- tetragonal CaCu2Ge2 in I4/mmm, no. 139: DFT-PBEsol lattice parameter a 4.0915 Å, cell length c 10.1002 Å [measured: a = 4.14, c = 10.23 Å]
- bulk rutile RuO2, unstrained: r2SCAN+rVV10 (remark: not checked against measurements) lattice constant a 4.474 Å, lattice constant c 3.113 Å
- wurtzite Al0.67Sc0.33N with Ga on 50% of the cation sites, stress-free, one quasi-random Ga24Sc16Al8N48 cell: DFT (LDA) lattice parameter a 3.260 Å, cell length c 5.101 Å
- LiIrIn2 in Fm-3m: DFT-PBEsol lattice parameter a 6.4456 Å [measured: a = 6.464 Å (diffraction)]